Computed values

Q: What does PBE+D3 give for CdZn3Se4 in Pmm2?
A: The calculated electronic band gap is 0.85 eV.
As measured, CdZn3Se4 (alloy, F-43m) has a band gap of 2.46 eV (film, 15 K, photoluminescence).

Task: estimate the r2SCAN result for Cd4P2Se in P-6m2.
Answer: calculated electronic band gap 0.00 eV

Q: What does PBEsol give for the Fe-Pt-Ni compound Fe$_6$PtNi in #123?
A: The lattice constant a is 3.896 Å, the crystallographic density D$_x$ is 10.27 g/cc and the mean nearest-neighbour distance is 2.476 Å.

Q: What does PBE give for L12 NbRu$_3$?
A: The single-crystal elastic constant C44 is 174.0 GPa, the VRH Poisson's ratio is 0.295, the polycrystalline P-wave velocity is 6.363 km/s, the transverse wave speed c$_T$ in a polycrystalline solid is 3.430 km/s and the Θ$_D$ (elastic) is 464.2 K.

Q: What does r2SCAN give for the Ru-Pt compound Ru$_3$Pt in #25 (+0.8% axial strain in the [010] direction)?
A: The electronic DOS in a window of about ±0.2 eV centered on the Fermi energy is 1.073 states/eV per atom, the average v$_F$ is 3.917 10⁵ m/s, the E(ε) − E(0) is 1.190 meV/atom and the σ (uniaxial, tension positive) is 3.619 GPa.

Q: What does PBE give for lutetium aluminum tantalum oxide (LuAlTa$_2$O$_8$) in #3?
A: The mean atomic volume is 11.6 Å^3/atom.

Q: What does LDA (VWN) give for ScSbSe$_2$Te in #160?
A: The calculated direct band gap is 1.128 eV.

Q: What does r2SCAN give for gold in #225 (external pressure of 7.5 GPa)?
A: The electronic DOS in a window of about ±0.2 eV centered on the Fermi energy is 0.263 states/eV per atom and the average v$_F$ is 14.41 10⁵ m/s.